With HSE, we obtain for the potassium lanthanum osmium oxide KLaOsO6 in P312, no. 149 a computed band-gap energy of 2.59 eV. With r²SCAN, we obtain for FeC2N4H2 in Pnnm a computed band-gap energy of 1.00 eV. Calculations on lithium orthoplumbate (Li4PbO4) in P-43m, no. 215 with DD-r²SCANH with spin-orbit coupling yield a computed band-gap energy of 4.31 eV. Calculations on K2BaSbH in P4/mmm with HSEsol yield a computed band-gap energy of 1.03 eV. With GW (G0W0@HSE06), we obtain for tetragonal bismuth oxychloride in P4/nmm, no. 129 a computed band-gap energy of 4.27 eV. Experiment gives it a band gap of 3.3 eV (matlockite, indirect, approximate). With r²SCAN+U, we obtain for the rubidium manganese fluoride RbMnF5 in Immm, no. 71 a computed band-gap energy of 2.32 eV. With r²SCAN, we obtain for tricalcium tungstate (Ca3WO6) in R-3, no. 148 a computed band-gap energy of 3.81 eV. Measurements on Ca3WO6 (P21/c) find a band gap of 3.6 eV (powder, diffuse reflectance). With HSE, we obtain for the rubidium copper titanium sulfide Rb2Cu2TiS4 in P42/mcm, no. 132 a computed band-gap energy of 2.63 eV. In the lab, it shows a band gap of 2.19 eV (optical absorption). Calculations on the actinium tin sulfide Ac3SnS3 in R32, no. 155 with r²SCAN+rVV10 yield a computed band-gap energy of 0.32 eV. With HSEsol, we obtain for Sc2IBr2 in C2/m, no. 12 a computed band-gap energy of 1.00 eV. Calculations on the titanium nickel germanide TiNiGe in P63mc, no. 186 with r²SCAN yield a computed band-gap energy of 0.00 eV. Calculations on quaternary Heusler MnCoRhSn with r²SCAN yield a computed band-gap energy of 0.00 eV. Calculations on HBr2 in P-1, no. 2 with HSE06+D3 yield a computed band-gap energy of 3.67 eV. Calculations on PdTeSe4 in P-1 with HSE yield a computed band-gap energy of 0.18 eV. With GW (G0W0@r²SCAN), we obtain for zircon-type NbBO4 a computed band-gap energy of 4.35 eV. Calculations on the zirconium titanium sulfide Zr2TiS6 in P-31m, no. 162 with HSE yield a computed band-gap energy of 1.34 eV. With DD-r²SCANH, we obtain for lithium tetrafluoroborate (LiBF4) in Cmcm, no. 63 a computed band-gap energy of 15.99 eV. With optB86b-vdW, we obtain for PbBiO2F in P4/nmm a computed band-gap energy of 1.39 eV. Calculations on the scandium tantalum nitride Sc6Ta3N7 in P-3m1, no. 164 (no spin) with r²SCAN yield a computed band-gap energy of 0.00 eV. With HSE, we obtain for K4AuTlSn3 in P1 a computed band-gap energy of 0.61 eV. Calculations on cesium selenide (Cs2Se) in Pbca, no. 61 with HSE yield a computed band-gap energy of 2.65 eV. Calculations on Mg2Ni5CuB in I4mm with r²SCAN yield a computed band-gap energy of 0.00 eV. Calculations on lithium stannate (Li2SnO3) in C2/m, no. 12 with HSE yield a computed band-gap energy of 5.15 eV. With HSEsol, we obtain for BaSnS3 in Pnma a computed band-gap energy of 1.67 eV. Calculations on sodium lanthanum sulfide (NaLaS2) in P4/mmm, no. 123 with HSE yield a computed band-gap energy of 1.54 eV. With HSE, we obtain for cotunnite-type lead bromide a computed band-gap energy of 4.06 eV. Experimentally, it has a band gap of 4.23 eV (from exciton spectrum). With HSE, we obtain for the cesium yttrium selenide CsYSe2 in P63/mmc, no. 194 a computed band-gap energy of 2.70 eV. With HSE06+D3, we obtain for the hafnium tin oxide HfSnO4 in I41/a, no. 88 a computed band-gap energy of 5.11 eV. With r²SCAN+U, we obtain for the silver chromium oxide AgCrO4 in C2/c, no. 15 a computed band-gap energy of 0.23 eV. Calculations on Ti5Si3C in P63/mcm, no. 193 with GGA-PBE yield a computed band-gap energy of 0.00 eV. With HSE, we obtain for BaCuVSe4 in Ama2 a computed band-gap energy of 1.44 eV. Calculations on Sr2MnO4F2·H2O in P-421m, no. 113 with r²SCAN+U yield a computed band-gap energy of 0.58 eV.